{"compound": "MoO3", "space_group": "Ama2", "expt.": "MoO3 (orthorhombic layered, Pnma): band gap = 3.0 eV", "method": "HSE", "calculated E_gap [eV]": 2.77}
{"compound": "Mo3Nb2Si2N8", "space_group": "P-6m2", "system": "no spin", "method": "r²SCAN", "calculated E_gap [eV]": 0.00}
{"compound": "RhGdSr3O6", "space_group": "R-3c", "method": "r²SCAN", "calculated E_gap [eV]": 2.48}
{"compound": "ZnBe2O3", "space_group": "Cmc21", "method": "HSE", "calculated E_gap [eV]": 5.77}
{"compound": "SnGeS2", "space_group": "P21/m", "method": "HSE", "calculated E_gap [eV]": 1.13}
{"compound": "NaB5C", "space_group": "P4mm", "method": "HSE", "calculated E_gap [eV]": 1.92}
{"compound": "OsNdSi3", "space_group": "I4mm", "method": "r²SCAN", "remark": "4f levels left out", "calculated E_gap [eV]": 0.00}
{"compound": "TaCaNa3O5", "space_group": "P-1", "method": "GW (G0W0 from r²SCAN)", "calculated E_gap [eV]": 7.02}